Simulation summary

When gold tin fluoride (AuSnF$_8$) (Cm) is calculated with DFT (r2SCAN), the magnetic moment is 0.00 μB per atom.
We ran DFT (r2SCAN) on Cu3Mg4ThO12 (Im-3) and found that its volume is 10.4 Å³ per atom.
When BNaO$_5$Te (C2) is calculated with DFT (r2SCAN), the magnetic moment is 0.00 μB per atom.
When cesium cobalt oxide (Cs$_2$Co$_2$O$_5$) (C2) is calculated with r2SCAN+U, the density is 4.11 g/cm³ and the energy above competing phases is 100 meV/atom.
When Br$_4$ClSb (P$\bar{1}$) is calculated with hybrid DFT (HSE06), the theoretical least direct gap is 1.83 eV.
When O$_6$RbTaTe (Imma) is calculated with an optimally tuned hybrid (PBE-based, with a spin-orbit correction), the theoretical excess of the least direct gap over the band gap, by the optimally tuned hybrid is 0.45 eV.
When NiMn2F6 (P-31m) is calculated with DFT (r2SCAN), the formation energy is -2.63 eV per atom.
We ran DFT (PBE) on lithium thallium tantalum sulfide (LiTl$_2$TaS$_4$) (I$\bar{4}$) and found that its density is 5.34 g/cm³, its energy above competing phases is 35 meV/atom and its cohesive energy is 4.08 eV/atom.
When cesium nickel fluoride (Cs$_4$Ni$_3$F$_{12}$) (P2/m) is calculated with r2SCAN+U (remark: the magnetic order is undecided), the magnetic moment is 0.21 μB per atom.
We ran DFT (r2SCAN) on intermetallic Cs$_2$ZnSn (Pmma) and found that its density is 3.45 g/cm³, its energy above competing phases is 118 meV/atom and its cohesive energy is 1.66 eV/atom.
We ran DFT (r2SCAN) on BiCl$_2$LuO$_2$ (P4mm) and found that its density is 7.74 g/cm³, its energy above competing phases is 38 meV/atom and its cohesive energy is 4.81 eV/atom.
When strontium gallium niobium oxide (Sr$_2$GaNbO$_6$) (I4/m) is calculated with DFT (r2SCAN), the volume is 12.3 Å³ per atom.
In experiments on B2Ba2CaO6 (C2/m), the volume is 13.76 Å³/atom (diffraction). When B$_2$Ba$_2$CaO$_6$ (C2/m) is calculated with DFT (r2SCAN), the volume is 13.9 Å³ per atom.
When silver molybdenum selenide (AgMo$_6$Se$_8$) (R$\bar{3}$) is calculated with DFT (r2SCAN), the volume is 21.0 Å³ per atom.
We ran r2SCAN+U on Ba2SmFe3O8 (P4/mmm, #123) (remark: 4f moments left out) and found that its magnetic moment is 0.00 μB per atom.
We ran DFT (r2SCAN) on praseodymium iron cobalt silicide (Pr$_2$Fe$_3$Co$_6$Si$_9$) (Cmmm) and found that its bulk modulus is 169 GPa.
We ran HSEsol on potassium sodium beryllium antimonide (KNa$_2$Be$_3$Sb$_3$) (P$\bar{6}$m2) and found that its theoretical least direct gap is 1.94 eV, its density is 3.67 g/cm³ and its energy above competing phases is 6 meV/atom.
When CaHg2 (phase not stated) is measured, the formation enthalpy is -169 kJ/mol (298 K, Knudsen effusion mass spectrometry). We ran the RPA on formation and cohesion (on PBEsol's orbitals) on intermetallic CaHg$_2$ (P6/mmm) and found that its cohesive energy by the RPA is 1.22 eV per atom and its formation energy by the RPA is -0.49 eV per atom.
When magnesium iron aluminum sulfide (Mg$_2$FeAl$_3$S$_8$) (Imm2) is calculated with DFT (r2SCAN), the density is 2.81 g/cm³, the energy above competing phases is 59 meV/atom and the cohesive energy is 4.24 eV/atom.
When HfMnP (Pnma) (transition: Curie) is calculated with PBE force theorem, the Curie-Weiss temperature by the force theorem is 860 K, the magnon bandwidth by the force theorem is 318 meV and the spin-wave stiffness by the force theorem is 579 meV Å².
When Ge$_4$MnTe$_5$ (P3m1) is calculated with DFT (r2SCAN), the largest atomic moment is 4.04 μB, the magnetisation is 0.00 T and the lead of parallel spins over the best other order is -356 meV per magnetic atom.
When SrBeF4 (I41/a) is calculated with r2SCAN0, the theoretical least direct gap is 11.46 eV, the density is 3.96 g/cm³ and the energy above competing phases is 18 meV/atom.
When W2Mo2O11Cl2 (C2) is calculated with r2SCAN+rVV10, the formation energy is -2.04 eV per atom.
We ran hybrid DFT (HSE06) on AlCrN2 (R-3m) and found that its theoretical least direct gap is 3.76 eV.